Relaxed structures from a DFT study of Be on C's site in Si2CN4 (Aea2)

They can include metastable forms and reference structures, such as a clean host or a free molecule. Learned potentials proposed many of the starting structures, and made any amorphous part.

A periodic cell (BeC11N48Si24, charge -2), relaxed in r2SCAN with forces of up to 0.16 eV/Å left:
84
Lattice="10.9346 0 0 5.4673 -6.963 -7.2743 5.4673 6.963 -7.2743" pbc="T T T"
C 16.401 -0.001 -14.349
Be 10.936 -0.003 -14.076
N 19.352 -1.236 -11.864
C 19.111 -0.056 -11.881
C 13.694 0.057 -11.883
N 13.462 1.239 -11.863
N 13.967 -1.116 -11.818
N 18.829 1.115 -11.812
Si 7.653 -4.137 -9.691
Si 13.164 -4.126 -9.713
Si 10.415 -2.848 -9.733
Si 15.883 -2.822 -9.698
Si 11.455 2.843 -9.734
Si 16.92 2.828 -9.698
Si 8.708 4.129 -9.714
Si 14.215 4.142 -9.69
C 10.937 -0.002 -9.574
N 10.783 -1.2 -9.548
N 16.215 -1.184 -9.465
C 16.402 0.004 -9.486
N 11.091 1.195 -9.544
N 16.587 1.192 -9.45
N 11.646 -3.777 -8.951
N 8.907 -3.184 -8.961
N 14.363 -3.16 -8.954
N 7.505 3.169 -8.955
N 12.963 3.184 -8.963
N 10.224 3.772 -8.953
N 17.102 -3.743 -8.944
N 15.702 3.752 -8.944
Si 11.484 -4.144 -7.28
Si 8.743 -2.814 -7.286
Si 14.188 -2.791 -7.277
Si 7.68 2.79 -7.28
Si 13.127 2.813 -7.288
Si 10.385 4.14 -7.282
Si 5.901 -4.13 -7.225
Si 15.969 4.129 -7.222
N 13.509 -1.239 -7.102
C 8.375 0.031 -7.109
C 13.492 -0.033 -7.104
N 8.357 1.236 -7.123
N 13.434 1.168 -7.052
N 10.814 5.762 -7.053
N 11.052 -5.765 -7.044
N 8.433 -1.171 -7.042
N 5.268 -5.512 -6.761
N 5.668 5.506 -6.747
N 15.738 -2.851 -6.56
N 6.131 2.846 -6.56
N 13.009 -3.84 -6.531
N 7.503 -3.708 -6.543
N 10.266 -3.175 -6.532
N 11.604 3.175 -6.532
N 14.367 3.705 -6.542
N 8.861 3.834 -6.532
Si 13.13 -4.208 -4.856
Si 7.633 -4.096 -4.889
Si 4.892 -2.758 -4.86
Si 6.044 2.755 -4.859
Si 14.239 4.096 -4.89
Si 8.737 4.207 -4.858
Si 10.4 -2.826 -4.85
Si 11.467 2.829 -4.849
N 10.781 -1.194 -4.599
C 10.935 0.002 -4.622
N 11.088 1.197 -4.592
N 5.082 -1.141 -4.38
C 5.469 -0.001 -4.423
N 5.856 1.139 -4.372
N 11.618 -3.79 -4.109
N 6.153 -3.677 -4.106
N 3.408 -3.245 -4.106
N 8.882 -3.164 -4.107
N 7.526 3.246 -4.105
N 12.985 3.17 -4.108
N 4.781 3.672 -4.105
N 10.249 3.794 -4.11
N 2.867 -1.203 -2.215
N 8.348 -1.188 -2.17
C 2.711 -0.007 -2.213
C 8.226 0.011 -2.21
N 2.574 1.191 -2.175
N 8.082 1.208 -2.217

A periodic cell (BeC11N48Si24, atomic moments summing to 1.3 μB), relaxed in r2SCAN with forces of up to 0.13 eV/Å left:
84
Lattice="10.9346 0 0 5.4673 -6.963 -7.2743 5.4673 6.963 -7.2743" pbc="T T T"
C 16.403 0 -14.339
Be 10.929 0.003 -13.905
N 19.251 -1.271 -11.962
N 13.552 1.268 -11.969
C 19.1 -0.077 -11.914
C 13.705 0.075 -11.916
N 13.844 -1.122 -11.815
N 18.961 1.12 -11.817
Si 13.155 -4.158 -9.715
Si 7.679 -4.125 -9.689
Si 10.432 -2.83 -9.738
Si 15.857 -2.801 -9.706
Si 11.439 2.826 -9.738
Si 16.947 2.802 -9.704
Si 14.189 4.127 -9.69
Si 8.716 4.16 -9.716
C 10.936 -0.002 -9.559
N 10.85 -1.205 -9.537
N 11.021 1.201 -9.538
N 16.152 -1.174 -9.403
C 16.402 0.001 -9.433
N 16.653 1.177 -9.391
N 11.638 -3.801 -8.963
N 17.119 -3.693 -8.955
N 8.92 -3.15 -8.972
N 12.95 3.151 -8.972
N 15.684 3.696 -8.956
N 10.231 3.795 -8.965
N 14.363 -3.205 -8.948
N 7.506 3.212 -8.948
Si 11.474 -4.163 -7.285
Si 6.031 -3.964 -7.269
Si 14.168 -2.855 -7.278
Si 8.813 -2.741 -7.302
Si 13.055 2.74 -7.303
Si 7.701 2.856 -7.28
Si 15.837 3.966 -7.269
Si 10.396 4.162 -7.288
N 8.569 -1.094 -7.095
C 13.493 -0.092 -7.081
C 8.377 0.091 -7.084
N 13.296 1.092 -7.105
N 11.009 -5.761 -7.027
N 13.651 -1.282 -6.998
N 8.221 1.282 -7.014
N 10.861 5.762 -7.041
N 5.613 -5.524 -6.873
N 5.314 5.529 -6.872
N 13.009 -3.896 -6.534
N 7.542 -3.591 -6.533
N 10.297 -3.154 -6.529
N 15.709 -3.046 -6.527
N 6.161 3.049 -6.529
N 11.571 3.154 -6.528
N 14.327 3.589 -6.534
N 8.862 3.895 -6.535
Si 7.677 -4.063 -4.886
Si 14.192 4.061 -4.887
Si 13.135 -4.217 -4.847
Si 4.901 -2.789 -4.836
Si 10.431 -2.813 -4.845
Si 6.034 2.79 -4.838
Si 11.439 2.812 -4.845
Si 8.735 4.216 -4.849
N 10.86 -1.204 -4.555
C 10.936 0 -4.585
N 11.011 1.204 -4.551
N 5.193 -1.17 -4.489
C 5.468 0.001 -4.528
N 5.743 1.171 -4.49
N 11.618 -3.829 -4.109
N 6.158 -3.733 -4.126
N 3.404 -3.224 -4.105
N 8.898 -3.129 -4.102
N 12.972 3.129 -4.102
N 7.531 3.224 -4.105
N 4.776 3.733 -4.127
N 10.25 3.827 -4.111
N 2.878 -1.17 -2.221
C 2.717 0.022 -2.181
C 8.22 -0.02 -2.182
N 8.066 1.174 -2.224
N 8.372 -1.214 -2.081
N 2.556 1.215 -2.081

A periodic cell (BeC11N48Si24, charge +2), relaxed in r2SCAN with forces of up to 0.32 eV/Å left:
84
Lattice="10.9346 0 0 5.4673 -6.963 -7.2743 5.4673 6.963 -7.2743" pbc="T T T"
N 11.581 -0.07 -14.412
C 16.422 -0.029 -14.307
N 13.637 -1.148 -12.697
C 13.55 0.005 -12.226
N 13.436 1.134 -11.861
N 19.262 -1.081 -11.804
C 19.159 0.123 -11.838
N 19.066 1.327 -11.808
Si 7.644 -4.151 -9.745
Si 13.134 -4.078 -9.707
Si 10.38 -2.811 -9.678
Si 15.816 -2.743 -9.737
Si 11.449 2.809 -9.666
Si 16.88 2.84 -9.715
Si 14.161 4.207 -9.698
Si 8.678 4.168 -9.597
C 16.375 0.031 -9.47
N 16.423 1.232 -9.478
N 16.319 -1.177 -9.404
C 10.885 0.003 -9.384
N 11.12 1.186 -9.363
N 10.653 -1.182 -9.342
N 17.039 -3.785 -8.969
N 10.23 3.805 -8.959
N 15.69 3.844 -8.954
N 11.618 -3.77 -8.94
N 8.874 -3.277 -8.937
N 14.328 -3.08 -8.942
N 7.468 3.125 -8.945
N 12.961 3.228 -8.94
Si 11.487 -4.161 -7.264
Si 6.025 -3.798 -7.296
Si 8.747 -2.893 -7.275
Si 14.153 -2.724 -7.266
Si 7.606 2.694 -7.282
Si 13.15 2.892 -7.261
Si 10.395 4.117 -7.284
Si 15.869 4.141 -7.279
N 5.924 5.656 -7.191
Be 7.513 5.921 -7.166
N 11.197 -5.81 -7.017
N 8.253 -1.319 -6.994
N 13.908 -1.094 -6.971
C 8.078 -0.125 -7.042
C 13.75 0.104 -6.995
N 7.869 1.059 -7.031
N 13.613 1.3 -6.952
N 10.691 5.756 -6.989
N 8.881 3.629 -6.584
N 7.495 -3.88 -6.512
N 12.971 -3.703 -6.502
N 10.231 -3.236 -6.512
N 15.674 -3.156 -6.469
N 6.102 3.119 -6.511
N 11.62 3.194 -6.527
N 14.334 3.942 -6.526
Si 8.676 4.158 -4.968
Si 10.363 -2.78 -4.856
Si 11.418 2.868 -4.86
Si 7.622 -4.146 -4.798
Si 13.123 -4.038 -4.815
Si 4.912 -2.747 -4.761
Si 5.949 2.858 -4.815
Si 14.162 4.262 -4.833
N 10.673 -1.129 -4.657
N 5.42 -1.158 -4.582
C 10.845 0.065 -4.624
C 5.522 0.046 -4.542
N 11.013 1.261 -4.533
N 5.639 1.24 -4.439
N 6.101 -3.803 -4.08
N 11.593 -3.714 -4.093
N 8.849 -3.179 -4.097
N 7.463 3.324 -4.093
N 12.937 3.25 -4.108
N 4.737 3.851 -4.092
N 10.185 3.904 -4.149
N 3.355 -2.985 -4.037
N 2.473 1.113 -2.327
N 8.339 -1.125 -2.194
C 8.228 0.075 -2.238
N 8.124 1.277 -2.232
C 2.637 -0.021 -2.006
N 2.763 -1.197 -1.584

A periodic cell (BeC11N48Si24, charge +4), relaxed in r2SCAN with forces of up to 0.11 eV/Å left:
84
Lattice="10.9346 0 0 5.4673 -6.963 -7.2743 5.4673 6.963 -7.2743" pbc="T T T"
N 10.849 0.072 -14.361
C 16.355 -0.012 -14.346
N 13.663 -1.102 -12.656
C 13.551 0.066 -12.214
N 19.2 -1.127 -11.923
C 19.142 0.08 -11.871
N 13.432 1.199 -11.891
N 19.097 1.286 -11.786
Si 7.645 -4.176 -9.717
Si 13.14 -4.097 -9.716
Si 10.386 -2.812 -9.682
Si 15.824 -2.752 -9.734
Si 11.464 2.786 -9.707
Si 16.907 2.793 -9.736
Si 14.165 4.208 -9.699
Si 8.691 4.143 -9.624
N 16.308 -1.192 -9.363
C 10.896 -0.012 -9.4
C 16.371 0.013 -9.435
N 11.152 1.167 -9.415
N 16.426 1.214 -9.434
N 10.642 -1.189 -9.325
N 11.622 -3.787 -8.953
N 17.048 -3.776 -8.955
N 14.338 -3.111 -8.955
N 7.493 3.093 -8.969
N 12.966 3.213 -8.954
N 10.244 3.773 -8.975
N 15.71 3.81 -8.964
N 8.887 -3.295 -8.939
Si 11.512 -4.141 -7.277
Si 6.062 -3.619 -7.301
Si 8.79 -2.837 -7.292
Si 14.147 -2.754 -7.282
Si 7.643 2.729 -7.306
Si 13.124 2.817 -7.289
Si 15.785 3.896 -7.304
Si 10.469 4.084 -7.325
N 8.319 -1.235 -7.061
N 10.405 5.805 -7.052
N 16.097 5.946 -7.11
N 11.238 -5.842 -7.038
N 13.804 -1.153 -6.967
C 8.173 -0.04 -7.013
C 13.679 0.043 -7.01
N 13.57 1.242 -6.982
Be 8.666 5.566 -7.037
N 8.005 1.154 -6.903
N 8.86 3.826 -6.637
N 7.516 -3.783 -6.518
N 13.002 -3.772 -6.51
N 10.254 -3.238 -6.517
N 15.673 -3.106 -6.471
N 6.168 3.244 -6.513
N 11.633 3.2 -6.51
N 14.32 3.829 -6.515
Si 10.398 -2.783 -4.856
Si 8.692 4.196 -4.917
Si 7.627 -4.067 -4.813
Si 13.142 -4.083 -4.818
Si 4.909 -2.707 -4.764
Si 11.426 2.844 -4.835
Si 5.969 2.897 -4.813
Si 14.152 4.214 -4.823
N 5.394 -1.12 -4.562
N 10.753 -1.148 -4.65
C 5.509 0.081 -4.587
C 10.864 0.053 -4.628
N 5.636 1.278 -4.556
N 10.967 1.257 -4.543
N 10.206 3.914 -4.152
N 6.105 -3.768 -4.1
N 11.603 -3.763 -4.107
N 8.869 -3.14 -4.099
N 3.355 -2.994 -4.052
N 12.951 3.189 -4.091
N 7.485 3.331 -4.102
N 4.75 3.876 -4.102
N 8.103 1.249 -2.288
C 8.24 0.055 -2.222
N 2.411 1.069 -2.221
N 8.4 -1.136 -2.078
C 2.605 -0.061 -1.915
N 2.779 -1.239 -1.495

A periodic cell (BeC11N48Si24, charge -1, atomic moments summing to 0.7 μB), relaxed in r2SCAN:
84
Lattice="10.9346 0 0 5.4673 -6.963 -7.2743 5.4673 6.963 -7.2743" pbc="T T T"
C 16.403 -0.001 -14.344
Be 10.933 -0.001 -14.051
N 19.23 -1.281 -11.925
C 19.095 -0.085 -11.9
C 13.71 0.084 -11.903
N 13.575 1.28 -11.933
N 13.867 -1.11 -11.804
N 18.935 1.11 -11.805
Si 13.15 -4.154 -9.723
Si 7.672 -4.122 -9.689
Si 10.429 -2.836 -9.743
Si 15.865 -2.81 -9.694
Si 11.441 2.833 -9.744
Si 16.939 2.814 -9.693
Si 14.197 4.125 -9.688
Si 8.722 4.156 -9.724
N 10.845 -1.205 -9.562
C 10.937 -0.002 -9.588
N 11.028 1.201 -9.561
N 16.133 -1.17 -9.41
C 16.401 0.003 -9.438
N 16.669 1.175 -9.398
N 11.639 -3.795 -8.957
N 14.361 -3.213 -8.953
N 8.918 -3.148 -8.971
N 12.952 3.149 -8.972
N 7.507 3.22 -8.954
N 10.23 3.79 -8.959
N 17.114 -3.713 -8.946
N 15.69 3.72 -8.945
Si 11.479 -4.161 -7.281
Si 14.177 -2.855 -7.281
Si 8.813 -2.739 -7.301
Si 13.056 2.739 -7.303
Si 7.693 2.856 -7.284
Si 10.391 4.157 -7.283
Si 6.025 -4.034 -7.239
Si 15.844 4.034 -7.237
N 8.591 -1.084 -7.103
C 13.449 -0.105 -7.1
C 8.419 0.104 -7.103
N 13.274 1.083 -7.116
N 11.009 -5.762 -7.034
N 13.576 -1.3 -7.03
N 8.293 1.3 -7.047
N 10.861 5.76 -7.046
N 5.731 -5.539 -6.703
N 5.199 5.537 -6.693
N 15.715 -3.003 -6.552
N 6.155 3.005 -6.551
N 13.016 -3.904 -6.535
N 7.548 -3.572 -6.53
N 10.303 -3.151 -6.526
N 11.567 3.15 -6.526
N 14.32 3.57 -6.529
N 8.855 3.903 -6.536
Si 7.668 -4.064 -4.896
Si 4.903 -2.788 -4.858
Si 6.033 2.787 -4.858
Si 14.203 4.064 -4.895
Si 13.137 -4.228 -4.848
Si 10.428 -2.82 -4.838
Si 11.441 2.82 -4.838
Si 8.732 4.228 -4.849
N 10.846 -1.203 -4.555
C 10.935 0 -4.584
N 5.156 -1.161 -4.487
C 5.468 0 -4.526
N 5.78 1.161 -4.483
N 11.024 1.203 -4.549
N 11.624 -3.826 -4.104
N 6.168 -3.7 -4.117
N 3.408 -3.233 -4.113
N 8.899 -3.135 -4.101
N 12.97 3.136 -4.102
N 7.527 3.233 -4.112
N 4.768 3.698 -4.116
N 10.245 3.827 -4.105
N 2.9 -1.171 -2.229
C 2.742 0.024 -2.2
C 8.195 -0.021 -2.2
N 8.045 1.175 -2.233
N 8.336 -1.216 -2.117
N 2.592 1.218 -2.119

A periodic cell (BeC11N48Si24, charge +1, atomic moments summing to 0.6 μB), relaxed in r2SCAN with forces of up to 0.20 eV/Å left:
84
Lattice="10.9346 0 0 5.4673 -6.963 -7.2743 5.4673 6.963 -7.2743" pbc="T T T"
C 16.424 -0.013 -14.278
N 13.566 -1.147 -12.704
C 13.518 -0.019 -12.164
N 19.277 -1.063 -11.783
C 19.166 0.14 -11.835
N 19.07 1.345 -11.827
N 13.45 1.087 -11.72
Si 7.629 -4.183 -9.751
Si 13.115 -4.075 -9.702
Si 10.341 -2.81 -9.654
Si 15.876 -2.823 -9.677
Si 16.88 2.847 -9.686
Si 14.18 4.203 -9.695
Si 11.469 2.817 -9.644
Si 8.7 4.182 -9.597
N 16.43 1.213 -9.466
N 16.363 -1.213 -9.389
C 10.866 0.013 -9.361
C 16.399 0.001 -9.45
N 10.625 -1.17 -9.34
N 11.102 1.198 -9.324
N 17.024 -3.984 -8.951
N 7.497 3.119 -8.954
N 11.597 -3.756 -8.934
N 8.826 -3.273 -8.924
N 14.341 -3.115 -8.94
N 13.002 3.199 -8.928
N 10.256 3.839 -8.946
N 15.727 3.929 -8.944
Si 5.95 -4.507 -7.269
Si 11.457 -4.126 -7.252
Si 7.608 2.726 -7.28
Si 10.429 4.12 -7.264
Si 15.918 4.447 -7.288
N 6.176 -6.536 -7.157
Si 8.631 -2.937 -7.246
Si 14.235 -2.804 -7.249
Si 13.23 2.886 -7.246
N 5.677 6.093 -7.167
Be 7.329 6.149 -7.12
N 11.194 -5.791 -7.007
N 8.151 -1.331 -6.967
N 14.097 -1.125 -6.964
C 7.972 -0.135 -7.023
C 13.88 0.069 -6.983
N 7.76 1.058 -7.027
N 13.69 1.267 -6.948
N 10.7 5.768 -6.944
N 8.93 3.589 -6.563
N 7.473 -4.042 -6.517
N 12.939 -3.658 -6.489
N 15.689 -3.437 -6.483
N 10.177 -3.22 -6.516
N 11.675 3.194 -6.525
N 6.148 3.346 -6.527
N 14.378 4.009 -6.532
Si 8.681 4.146 -4.963
Si 10.35 -2.787 -4.858
Si 5.942 2.897 -4.864
Si 11.427 2.875 -4.857
Si 7.635 -4.2 -4.8
Si 13.128 -4.011 -4.807
Si 4.953 -2.822 -4.847
N 5.426 -1.185 -4.774
Si 14.171 4.28 -4.833
N 10.655 -1.132 -4.664
C 5.524 0.024 -4.734
N 5.636 1.23 -4.658
C 10.847 0.061 -4.642
N 11.032 1.254 -4.565
N 6.128 -3.819 -4.056
N 11.593 -3.711 -4.08
N 8.851 -3.206 -4.091
N 7.458 3.312 -4.093
N 12.939 3.267 -4.11
N 4.731 3.841 -4.071
N 10.189 3.897 -4.123
N 3.39 -2.976 -4.041
N 2.612 1.1 -2.421
N 8.282 -1.141 -2.217
C 8.174 0.061 -2.249
N 8.064 1.263 -2.232
C 2.681 -0.022 -2.033
N 2.719 -1.181 -1.548

A periodic cell (BeC11N48Si24, charge +3, atomic moments summing to 0.5 μB), relaxed in r2SCAN with forces of up to 0.20 eV/Å left:
84
Lattice="10.9346 0 0 5.4673 -6.963 -7.2743 5.4673 6.963 -7.2743" pbc="T T T"
C 16.349 -0.001 -14.333
N 21.38 0.076 -14.24
N 13.666 -1.123 -12.633
C 13.546 0.04 -12.181
C 19.147 0.099 -11.851
N 19.229 -1.109 -11.838
N 13.431 1.168 -11.84
N 19.067 1.304 -11.812
Si 7.639 -4.173 -9.725
Si 13.147 -4.097 -9.708
Si 10.381 -2.819 -9.677
Si 15.851 -2.762 -9.715
Si 11.475 2.784 -9.695
Si 16.889 2.826 -9.721
Si 14.168 4.205 -9.704
Si 8.704 4.147 -9.626
C 16.376 0.028 -9.455
N 16.33 -1.18 -9.412
C 10.898 -0.016 -9.392
N 11.124 1.169 -9.403
N 16.412 1.234 -9.438
N 10.673 -1.199 -9.319
N 11.619 -3.794 -8.952
N 17.046 -3.819 -8.963
N 14.342 -3.097 -8.955
N 7.494 3.108 -8.972
N 10.258 3.78 -8.971
N 15.714 3.872 -8.962
N 8.874 -3.284 -8.94
N 12.986 3.191 -8.949
Si 11.499 -4.124 -7.272
Si 5.985 -4.002 -7.279
Si 8.728 -2.86 -7.284
Si 14.18 -2.753 -7.273
Si 7.622 2.738 -7.305
Si 13.175 2.847 -7.272
Si 10.476 4.09 -7.319
Si 15.839 4.14 -7.295
N 5.4 5.984 -7.178
N 11.237 -5.832 -7.024
N 8.284 -1.246 -7.04
N 13.906 -1.127 -6.975
C 8.139 -0.051 -7.014
C 13.742 0.066 -6.987
Be 8.647 5.56 -7.027
N 10.399 5.814 -7.039
N 7.985 1.151 -6.927
N 13.592 1.263 -6.931
N 8.868 3.817 -6.636
N 7.5 -3.854 -6.52
N 12.979 -3.721 -6.508
N 10.224 -3.237 -6.525
N 15.678 -3.191 -6.481
N 11.656 3.218 -6.514
N 6.16 3.28 -6.524
N 14.345 3.9 -6.521
Si 10.382 -2.783 -4.865
Si 8.697 4.175 -4.911
Si 7.629 -4.1 -4.818
Si 13.136 -4.057 -4.821
Si 4.924 -2.739 -4.802
Si 5.966 2.894 -4.839
Si 11.442 2.855 -4.84
Si 14.167 4.239 -4.825
N 10.708 -1.138 -4.676
C 10.86 0.058 -4.652
N 5.404 -1.137 -4.647
C 5.518 0.065 -4.642
N 5.642 1.265 -4.585
N 11 1.258 -4.572
N 6.115 -3.779 -4.09
N 11.602 -3.735 -4.101
N 8.867 -3.164 -4.102
N 3.37 -2.991 -4.053
N 12.964 3.203 -4.1
N 7.487 3.306 -4.102
N 4.756 3.865 -4.095
N 10.211 3.901 -4.144
N 8.29 -1.149 -2.159
C 8.208 0.055 -2.233
N 2.454 1.073 -2.241
N 8.13 1.258 -2.241
C 2.633 -0.057 -1.923
N 2.808 -1.233 -1.503

A periodic cell (BeC11N48Si24, charge +3, atomic moments summing to 0.7 μB), relaxed in r2SCAN with forces of up to 0.32 eV/Å left:
84
Lattice="10.9346 0 0 5.4673 -6.963 -7.2743 5.4673 6.963 -7.2743" pbc="T T T"
C 16.375 0.032 -14.348
N 11.071 -0.73 -13.139
N 13.702 -1.196 -11.874
N 19.706 -1.113 -11.884
C 13.667 0.012 -11.927
C 19.206 0.029 -11.939
N 13.579 1.214 -11.919
N 18.837 1.152 -11.927
Be 10.483 -1.31 -11.639
N 10.858 -1.126 -9.998
Si 15.836 -2.742 -9.778
Si 7.693 -4.126 -9.744
Si 13.157 -4.133 -9.735
Si 10.434 -2.824 -9.732
Si 16.927 2.839 -9.749
Si 11.472 2.887 -9.71
Si 8.709 4.165 -9.727
Si 14.191 4.198 -9.733
C 11.004 0.053 -9.614
C 16.385 0.039 -9.487
N 16.498 1.235 -9.475
N 16.285 -1.165 -9.429
N 11.132 1.206 -9.375
N 11.643 -3.724 -8.98
N 17.095 -3.715 -8.998
N 8.916 -3.124 -9.006
N 14.353 -3.124 -8.997
N 7.507 3.174 -8.99
N 12.987 3.198 -8.989
N 10.237 3.825 -8.986
N 15.72 3.827 -9.001
Si 11.461 -4.132 -7.307
Si 6.104 -3.639 -7.349
Si 8.796 -2.771 -7.315
Si 14.157 -2.783 -7.325
Si 7.694 2.813 -7.324
Si 13.111 2.822 -7.321
Si 15.86 4.013 -7.336
Si 10.396 4.186 -7.303
N 11.025 -5.731 -7.071
N 8.267 -1.202 -7.078
C 8.18 0.005 -7.077
C 13.691 0.03 -7.051
N 13.832 -1.169 -7.014
N 8.076 1.2 -7.025
N 13.553 1.227 -7.028
N 10.791 5.797 -7.008
N 5.492 5.778 -6.948
N 7.552 -3.761 -6.559
N 12.985 -3.791 -6.569
N 10.281 -3.108 -6.564
N 6.153 3.12 -6.569
N 11.605 3.182 -6.568
N 8.871 3.822 -6.574
N 14.334 3.83 -6.582
N 15.693 -3.165 -6.54
Si 7.694 -4.134 -4.854
Si 13.103 -4.104 -4.893
Si 10.404 -2.76 -4.877
Si 6.013 2.755 -4.895
Si 11.428 2.841 -4.893
Si 14.149 4.13 -4.92
Si 8.699 4.162 -4.9
Si 4.924 -2.825 -4.835
N 5.32 -1.203 -4.623
N 10.772 -1.146 -4.61
C 5.407 -0.002 -4.61
C 10.937 0.045 -4.605
N 5.48 1.206 -4.543
N 11.106 1.238 -4.535
N 10.229 3.848 -4.161
N 4.817 3.887 -4.206
N 6.149 -3.82 -4.131
N 11.608 -3.759 -4.144
N 3.416 -3.211 -4.123
N 8.878 -3.116 -4.138
N 7.506 3.148 -4.145
N 12.953 3.248 -4.132
C 2.718 0.027 -2.253
N 2.859 -1.169 -2.241
C 8.199 0.031 -2.167
N 2.577 1.228 -2.21
N 8.372 -1.16 -2.118
N 8.024 1.223 -2.135

A periodic cell (BeC11N48Si24, charge +2), relaxed in r2SCAN with forces of up to 0.32 eV/Å left:
84
Lattice="10.9346 0 0 5.4673 -6.963 -7.2743 5.4673 6.963 -7.2743" pbc="T T T"
C 16.449 -0.085 -14.331
N 13.788 -1.277 -11.928
N 19.26 -1.276 -11.881
C 13.689 -0.074 -11.923
N 13.58 1.127 -11.858
C 19.163 -0.079 -11.83
N 19.047 1.121 -11.728
Si 17.014 2.803 -9.766
Si 14.236 4.161 -9.763
Si 7.719 -4.202 -9.693
Si 13.227 -4.098 -9.689
Si 10.462 -2.831 -9.697
Si 15.949 -2.767 -9.743
Si 11.525 2.786 -9.732
Si 8.785 4.112 -9.722
N 16.355 -1.144 -9.514
C 16.417 0.055 -9.486
N 10.788 -1.207 -9.414
C 11.024 -0.025 -9.446
N 11.267 1.156 -9.41
N 16.459 1.263 -9.387
N 11.698 -3.812 -8.966
N 17.146 -3.743 -8.972
N 8.96 -3.243 -8.965
N 14.419 -3.07 -8.97
N 7.574 3.111 -8.983
N 13.035 3.227 -8.968
N 10.296 3.732 -8.977
N 15.786 3.842 -8.988
Be 14.217 -5.475 -7.421
Si 11.536 -4.242 -7.31
Si 6.028 -4.022 -7.296
Si 8.814 -2.899 -7.291
Si 14.274 -2.752 -7.276
Si 7.755 2.722 -7.318
Si 13.139 2.77 -7.313
Si 15.844 3.697 -7.329
Si 10.444 4.068 -7.298
N 15.831 -5.399 -7.208
N 7.961 1.078 -7.072
N 13.604 1.157 -7.109
N 11.218 -5.863 -7.05
N 8.45 -1.282 -6.965
C 8.215 -0.102 -7.05
C 13.607 -0.046 -7.029
N 10.763 5.698 -7.006
N 13.603 -1.255 -6.895
N 15.412 -6.494 -6.786
N 13.219 -4.082 -6.637
N 7.578 -3.883 -6.553
N 10.356 -3.247 -6.552
N 15.826 -2.95 -6.533
N 11.666 3.112 -6.537
N 6.239 3.158 -6.523
N 8.949 3.671 -6.543
N 14.396 3.718 -6.529
Si 7.735 -4.219 -4.868
Si 10.484 -2.857 -4.887
Si 11.513 2.766 -4.853
Si 8.793 4.085 -4.881
Si 13.255 -4.238 -4.844
Si 5.022 -2.781 -4.823
Si 6.062 2.788 -4.816
Si 14.247 4.084 -4.825
N 10.837 -1.241 -4.594
C 10.963 -0.041 -4.622
N 5.615 1.185 -4.643
N 11.072 1.159 -4.582
C 5.509 -0.01 -4.537
N 5.395 -1.199 -4.366
N 11.719 -3.828 -4.164
N 6.217 -3.832 -4.136
N 3.49 -3.198 -4.134
N 8.96 -3.217 -4.133
N 7.607 3.068 -4.102
N 13.05 3.073 -4.11
N 4.856 3.788 -4.109
N 10.318 3.789 -4.128
N 8.435 -1.104 -2.338
N 2.92 -1.244 -2.157
C 2.727 -0.054 -2.153
C 8.313 0.056 -2.111
N 2.516 1.131 -2.079
N 8.216 1.26 -1.783

A periodic cell (BeC11N48Si24, atomic moments summing to 1.3 μB), relaxed in r2SCAN with forces of up to 0.10 eV/Å left:
84
Lattice="10.9346 0 0 5.4673 -6.963 -7.2743 5.4673 6.963 -7.2743" pbc="T T T"
C 16.41 0.017 -14.326
Be 10.956 0.014 -14.049
N 19.277 -1.232 -11.953
N 13.489 1.248 -11.964
C 19.157 -0.033 -11.919
C 13.658 0.056 -11.916
N 13.803 -1.139 -11.822
N 19.047 1.167 -11.834
Si 13.157 -4.177 -9.707
Si 7.675 -4.07 -9.691
Si 10.448 -2.806 -9.73
Si 15.837 -2.752 -9.714
Si 11.44 2.845 -9.733
Si 16.99 2.798 -9.711
Si 14.211 4.103 -9.693
Si 8.736 4.219 -9.715
N 10.86 -1.183 -9.502
C 10.943 0.02 -9.532
C 16.411 0.024 -9.45
N 11.024 1.223 -9.512
N 15.966 -1.095 -9.429
N 16.854 1.144 -9.409
N 11.643 -3.793 -8.962
N 17.138 -3.573 -8.958
N 8.934 -3.131 -8.967
N 12.954 3.164 -8.969
N 15.691 3.628 -8.955
N 10.246 3.832 -8.963
N 14.371 -3.229 -8.949
N 7.521 3.282 -8.947
Si 11.475 -4.147 -7.283
Si 6.025 -3.925 -7.289
Si 14.167 -2.843 -7.288
Si 8.807 -2.729 -7.295
Si 13.079 2.759 -7.298
Si 7.727 2.873 -7.291
Si 15.863 3.954 -7.276
Si 10.417 4.179 -7.282
N 8.49 -1.094 -7.064
C 13.515 -0.073 -7.096
C 8.377 0.103 -7.106
N 13.376 1.12 -7.086
N 8.294 1.303 -7.09
N 10.995 -5.742 -7.017
N 5.569 -5.505 -7.019
N 13.621 -1.271 -7.046
N 10.888 5.777 -7.021
N 5.359 5.527 -6.937
N 13.009 -3.875 -6.533
N 7.543 -3.606 -6.538
N 10.302 -3.126 -6.531
N 15.705 -3.023 -6.525
N 6.186 3.037 -6.527
N 11.589 3.159 -6.526
N 14.344 3.627 -6.534
N 8.882 3.904 -6.533
Si 7.67 -4.071 -4.89
Si 14.214 4.1 -4.888
Si 13.157 -4.183 -4.848
Si 4.915 -2.768 -4.837
Si 10.433 -2.805 -4.842
Si 6.041 2.803 -4.832
Si 11.456 2.83 -4.839
Si 8.737 4.209 -4.849
C 10.938 0.013 -4.57
N 5.263 -1.161 -4.502
N 10.836 -1.189 -4.535
C 5.474 0.022 -4.518
N 5.683 1.205 -4.453
N 11.038 1.216 -4.541
N 11.632 -3.82 -4.116
N 6.157 -3.733 -4.127
N 3.408 -3.164 -4.107
N 8.904 -3.155 -4.105
N 7.55 3.196 -4.102
N 12.992 3.162 -4.108
N 4.802 3.78 -4.128
N 10.261 3.85 -4.115
N 2.947 -1.101 -2.221
C 8.243 -0.036 -2.174
C 2.706 0.078 -2.167
N 8.024 1.148 -2.196
N 8.462 -1.221 -2.091
N 2.46 1.256 -2.052
